First-principles data

ordered K0.5Li0.5F in No. 129 by r²SCAN => volume 13.1 Å³ per atom
TlCu3S3 (111) in No. 223 by r²SCAN => surface energy 0.34 J/m²
Pr12Ni6In in No. 204 by r²SCAN => shear modulus 19 GPa, Young's modulus 49 GPa
Gd8Lu7ScO24 in P-1 by HSE06 => theoretical band gap 6.18 eV
CaTi2O5 in No. 59, Zn_Ti center by the study of a defect (r2SCAN, against HSE06's band edges) => defect's formation energy in mid-gap, under the growth that favours it 2.54 eV, defect's formation energy in mid-gap on its cheapest site, under the growth that favours it 2.54 eV
Mg2Zn3SeS4 (100) in No. 119 by r2SCAN+rVV10 => surface energy 0.67 J/m²
Bi4As2S3 in No. 164, elements: As and S by r2SCAN+rVV10 => energy of the cheapest swap of As and S -0.07 eV
Ti (titanium) in No. 223, no spin by r²SCAN => volume 17.4 Å³ per atom [experimental value: Ti (P63/mmc): volume 17.64 Å³/atom (diffraction)]